DFT results

Q: What does r2SCAN+rVV10 give for RbTl2CdCl5 (Immm, no. 71)?
A: The VB1–VB2 splitting is 0.61 eV.

Task: estimate the DFT-r2SCAN result for Ni4PtGa3 (Pmma, no. 51).
Answer: dNN(Ni–Ga) 2.43 angstrom and dNN(Ni–Pt) 2.59 angstrom

Q: What does DFT-HSE06 give for TlPb8O4Br9 (P4/n, no. 85)?
A: The calculated Eg is 3.7 eV.

Q: What does r2SCAN + spin-orbit coupling give for C16H26NiO2S4 (P-1)?
A: The energy separation of the spin-split valence bands is 0.00 meV, the valence-band linear Rashba/Dresselhaus spin-splitting coefficient is 0.00 eV Å, the spin splitting ΔCB is 0.00 meV and the spin-splitting strength α in the conduction band is 0.00 eV Å.

Q: What does r2SCAN+rVV10 shifted to the HSE06 gap give for RbCdCl2F (P4/mmm, no. 123)?
A: The direct-transition absorption onset at α = 1 × 10⁴ cm⁻¹ is 4.92 eV, the calculated E_onset − Eg is 0.99 eV, the direct-transition absorption onset at α = 10 × 10⁴ cm⁻¹ is 6.02 eV, the linear absorption coefficient (direct transitions, 589 nm) is 0.00 per μm and the ideal solar conversion efficiency of a 0.5 micron thick PV cell without phonon-assisted absorption is 0.0 %.

Q: What does DFT-r2SCAN give for Sc4TeS2 (Cmcm, no. 63)?
A: The ρλ along the worst axis is 39.6 ×10⁻¹⁶ Ω m².

Q: What does r2SCAN+rVV10 give for Cs2SnI3Cl (Immm)?
A: The electric field gradient (EFG) Vzz at chlorine nuclei is 10.9 ×10²¹ V/m², the asymmetry parameter of the electric field gradient at Cl is 0.12, the magnitude of the Cl quadrupole coupling constant is 21.5 MHz and the maximum chlorine nuclear quadrupole resonance (NQR) frequency is 10.8 MHz.

Q: What does r2SCAN+rVV10 give for Ba2RuZnN (P4/mmm, no. 123)?
A: The cell volume per atom is 25 Å3/atom.

Q: What does DFT-r2SCAN give for Sc4Ru3Pt (R-3m)?
A: The partial DOS of Sc 3d states at EF per eV and Sc atom is 0.40, the partial DOS of Ru 4d states at EF per eV and Ru atom is 0.32 and the partial DOS of Pt 5d states at EF per eV and Pt atom is 0.10.

Task: estimate the r2SCAN+rVV10 result for SrCa5Se6 (C2/m, no. 12).
Answer: VB1–VB2 splitting 0.00 eV

Task: estimate the r2SCAN+rVV10 shifted to the HSE06 gap result for Hg2SnCl2 (R-3m, no. 166).
Answer: calculated E_onset − Eg 0.06 eV, direct-transition absorption onset at α = 10 × 10⁴ cm⁻¹ 2.43 eV, linear absorption coefficient (direct transitions, 589 nm) 2.7 per μm and ideal solar conversion efficiency of a 0.5 micron thick PV cell without phonon-assisted absorption 27.9 %

Q: What does r2SCAN+U+rVV10 give for Cs2KMnCl6 (I4/mmm)?
A: The magnetic moment on the manganese atom is 3.75 μB.

Task: estimate the DFT-r2SCAN result for Ca4Mg3Zn2 (C2/m, no. 12).
Answer: ⟨q_Bader⟩(Ca) 1.20 e, ⟨q_Bader⟩(Mg) 0.13 e and ⟨q_Bader⟩(Zn) -2.59 e

In the lab, C4H9NO3 (P212121) shows a volume of 8.27 Å³/atom (100 K, diffraction).
Task: estimate the r2SCAN+rVV10 result for C4H9NO3 (P212121).
Answer: cell volume per atom 8 Å3/atom

Q: What does DFT-r2SCAN give for ScIn2F6 (P-1, no. 2)?
A: The 3d orbital population per Sc atom (occupied states) is 1.0, the Sc 3d-band center vs. EF (occupied states) is -6.04 eV, the 5s orbital population per In atom (occupied states) is 1.1, the In 5s-band center vs. EF (occupied states) is -4.32 eV, the 5p orbital population per In atom (occupied states) is 0.9 and the In 5p-band center vs. EF (occupied states) is -4.20 eV.

Task: estimate the DFT-r2SCAN result for Sm3Co2Ge4 (C2/m, no. 12).
Answer: 5d orbital population per Sm atom (occupied states) 2.3, Sm 5d-band center vs. EF (occupied states) -2.45 eV, 3d orbital population per Co atom (occupied states) 7.8, Co 3d-band center vs. EF (occupied states) -2.12 eV, 4s orbital population per Ge atom (occupied states) 1.4 and Ge 4s-band center vs. EF (occupied states) -8.81 eV

Q: What does DFT-r2SCAN give for LaPtGa2Al4 (P4/mmm, no. 123)?
A: The wavelength of the reflectance dip is 460 nm and the minimum reflectance of the dip is 50 %.

Task: estimate the DFT-r2SCAN result for Ca2MgGeN (P4/mmm, no. 123).
Answer: reflectivity (450 nm) 33 %, reflectivity (550 nm) 27 %, reflectivity (633 nm) 33 % and reflectivity (650 nm) 35 %

Q: What does r2SCAN+rVV10 give for CdGa2SnAs4 (I-42m)?
A: The electron effective mass m* is 0.03 m0.

Q: What does DFT-r2SCAN give for CeCd2 (P6/mmm)?
A: The 5d orbital population per Ce atom (occupied states) is 2.8, the Ce 5d-band center vs. EF (occupied states) is -1.77 eV, the 4f orbital population per Ce atom (occupied states) is 1.2, the Ce 4f-band center vs. EF (occupied states) is -0.49 eV, the 4d orbital population per Cd atom (occupied states) is 9.9 and the Cd 4d-band center vs. EF (occupied states) is -9.05 eV.

Q: What does DFT-r2SCAN give for Sc6GeP2S3 (C2/m)?
A: The elastic constant C44 is 88.7 GPa, the elastic constant C55 is 60.1 GPa, the elastic constant C66 is 57.9 GPa, the elastic constant C15 is 14.9 GPa, the elastic constant C25 is -7.1 GPa and the elastic constant C35 is -6.1 GPa.

Task: estimate the DFT-r2SCAN result for TlPr(SeO4)2 (R-3).
Answer: ΔHf -1.4 eV atom⁻¹

Task: estimate the r2SCAN+rVV10 result for BaAl2Te4 (Cccm, no. 66).
Answer: electric field gradient (EFG) Vzz at barium nuclei 4.25 ×10²¹ V/m², asymmetry parameter of the electric field gradient at Ba 0.30, magnitude of the Ba quadrupole coupling constant 24.2 MHz, maximum barium nuclear quadrupole resonance (NQR) frequency 12.3 MHz, electric field gradient (EFG) Vzz at aluminum nuclei -0.32 ×10²¹ V/m² and asymmetry parameter of the electric field gradient at Al 0.32

Task: estimate the DFT-r2SCAN result for Ti5Si2Te (I4/mcm, no. 140).
Answer: calculated Eg^SOC 0.00 eV